DFT results

r2SCAN run on trigonal Ag2CrO2 (#164), ferromagnetic alignment finished: density of electronic states g(E) within roughly 0.4 eV on either side of the Fermi level = 0.348 states/eV per atom, spin polarization around the Fermi energy = 85.20 %, highest spin magnetic moment among all atomic sites = 2.745 μB
LDA+SOC run on tetragonal ZrVMoGa4 (#119) finished: formation enthalpy = -0.42 eV per atom
OFR2 run on tetragonal Hf2TiRu (#123), under biaxial strain of -0.75% in the (001) plane finished: density of electronic states g(E) within roughly 0.2 eV on either side of the Fermi level = 1.199 states/eV per atom, average Fermi velocity = 3.011 10⁵ m/s, ΔE vs. the undeformed cell = 1.635 meV per atom, mean in-plane stress σ_∥ (positive = tensile) = -1.860 GPa
BLYP run on hexagonal RbKSc2S4 (#187) (remark: doubtful: it includes the strain energy of another functional's geometry) finished: formation enthalpy = -1.93 eV per atom
r2SCAN+rVV10 run on rhombohedral C (#166) finished: average volume per atom = 8.9 Å^3/atom [experiment: C (Fd-3m): volume 5.67 Å³/atom (diffraction)]
r2SCAN run on monoclinic Hf2Mo (#12) finished: average volume per atom = 19.7 Å^3/atom
HSE06 run on Sr2LaSnO (P4/mmm) finished: calculated band-gap energy = 0.00 eV
PBEsol run on tetragonal MgLi2SiSe4 (#121) finished: bulk modulus K = 38 GPa
mBEEF run on monoclinic Hf2Se3 (#12) finished: formation enthalpy = -1.25 eV per atom
MACE-MPA-0 (machine-learned potential) run on LaAuS2 (Pnnm) finished: average volume per atom = 25.8 Å^3/atom
PBEsol run on monoclinic Li4NiPtSe4 (#8) finished: ρ = 5.631 g/cm³, ⟨d_NN⟩ = 2.495 Å, unit-cell edge length a = 9.233 Å, unit cell dimension b = 3.569 Å, cell length c = 10.69 Å, β angle of the conventional unit cell = 90.25 degrees
PBEsol run on tetragonal Cu2MnHfS4 (#121), (010)-plane biaxial strain: +2%, cell clamped out of plane finished: electron band mass = 1.01 m_e